Simulation summary

Within HSE06, F6GeLiRb [P312, no. 149] is found to have a calculated energy band gap of 8.72 eV.
When unstrained Ba2LaO6Ru (P-1) is measured, the volume is 15.59 Å³/atom (diffraction). Ba2LaO6Ru [R-3, no. 148] (uniaxially strained by +1% along [11-20]) was studied in PBEsol (remark: not the ground state), where its mean atomic volume equals 15.3 Å³/atom.
Within BEEF-vdW, HfO5TeTiZr [P1, no. 1] (remark: doubtful) is found to have a directionally averaged hole effective mass (harmonic mean) of 1.558 mₑ.
AuC2N3 [Cmcm, no. 63] (+2.4% biaxial strain parallel to (001)) was studied in rVV10, where its calculated smallest valence-to-conduction band gap at the same k-point equals 2.411 eV.
Within N12, stannite-type CZTS (uniaxially strained by +2.25% along [100]) is found to have a calculated smallest valence-to-conduction band gap at the same k-point of 0.359 eV.
Within MACE-MPA-0 (machine-learned potential), Pb2SSe3Zn2 [Pm, no. 6] is found to have an E_form of -0.48 eV/atom.
In2SSe5Y2 [Cm, no. 8] (uniaxially strained by -1.5% along [001]) was studied in rVV10, where its mean atomic volume equals 28.8 Å³/atom.
YPtAu2 [I4/mmm] was studied in rev-vdW-DF2, where its D(E) averaged from about 0.2 eV below to about 0.2 eV above E_F equals 0.359 states/eV per atom and its mean Fermi speed equals 6.235 10⁵ m/s.
AuGa2Mg4Pt3 [C2, no. 5] (+3% biaxial strain parallel to (001)) was studied in r2SCAN, where its lattice parameter along the a axis equals 9.132 Å, its b-axis lattice constant equals 5.646 Å, its length of lattice vector c equals 8.134 Å, its ρ_calc equals 9.244 g/cm^3, its mean distance to the closest neighbouring atom equals 2.617 Å and its shortest Mg–neighbor distance in the first coordination shell equals 2.788 Å.
O6PbRuSc2 [R3, no. 146] (-1% biaxial strain parallel to (0001)) was studied in r2SCAN, where its D(E) averaged from about 0.2 eV below to about 0.2 eV above E_F equals 0.158 states/eV per atom, its spin polarization near E_F equals -100 %, its largest atomic spin magnetic moment equals 1.265 Bohr magnetons, its ΔE vs. the undeformed cell equals 2.089 meV atom⁻¹ and its average in-plane stress (tensile positive) equals -2.595 GPa.
Within HSE06, AlPd2Pt2 [C2/m, no. 12] (remark: without LO-TO splitting) is found to have a maximum zone-center phonon frequency (no LO-TO splitting) of 225 cm-1.
Within PBEsol, C2OZr6 [P-31m, no. 162] is found to have a mean atomic volume of 16.4 Å³/atom.
Within PBEsol, LiN9Na2 [C2/m, no. 12] (remark: doubtful) is found to have an electron effective mass of 1.71 mₑ.
Within rigid-ion Morse (force field), monoclinic CaGe2O5 (+2% biaxial strain parallel to (001)) is found to have a ΔE vs. the undeformed cell of 6.860 meV atom⁻¹ and an average in-plane stress (tensile positive) of 4.469 GPa.
AsSbSnSr2 [P21/m, no. 11] was studied in PBEsol, where its G_VRH equals 12.63 GPa, its Young's modulus E in the Hill approximation equals 33.53 GPa, its VRH Poisson's ratio equals 0.328, its polycrystalline longitudinal sound velocity equals 3.171 km s⁻¹ and its shear sound speed (polycrystalline) equals 1.605 km s⁻¹.
Experiment gives AlCuNi2 (alloy, Pm-3m) a formation enthalpy of -155.6 kJ/mol (high-temperature direct reaction calorimetry). AlCuNi2 [P4/mmm, no. 123] was studied in r²SCAN+rVV10, where its E_form equals -0.38 eV/atom.
InLuO8P2 [I-4m2, no. 119] was studied in r2SCAN, where its polycrystalline longitudinal sound velocity equals 6.641 km s⁻¹, its shear sound speed (polycrystalline) equals 3.528 km s⁻¹ and its elastic Debye temperature θ_D equals 523.6 K.
Al3As2InP2 [P3m1, no. 156] was studied in rMS-RPBEl, where its mean atomic volume equals 23.5 Å³/atom.
Within r2SCAN, C2NbV2 [C2/c, no. 15] is found to have an E_form of -0.61 eV/atom.
Measurements on Cu2CdGeSe4 (I-42m) find a band gap of 1.2 eV (tetragonal stannite, single crystal, 300 K, optical absorption). Within HSE06, stannite copper cadmium germanium selenide [I-42m, no. 121] is found to have a calculated energy band gap of 0.87 eV.
Au5Sn [R32, no. 155] (at 10 GPa) was studied in PBEsol (remark: without LO-TO splitting), where its maximum zone-center phonon frequency (no LO-TO splitting) equals 166 cm-1.
HgS2Zn [P3m1, no. 156] was studied in r²SCAN+SOC, where its directionally averaged hole effective mass (harmonic mean) equals 0.491 mₑ.
Within r2SCAN, smithsonite (zinc carbonate) (at 3 GPa) is found to have a relative change in volume ΔV/V_0 of -2.161 %.
AgKO3SZn3 [Cm, no. 8] was studied in HSE06, where its calculated energy band gap equals 1.92 eV.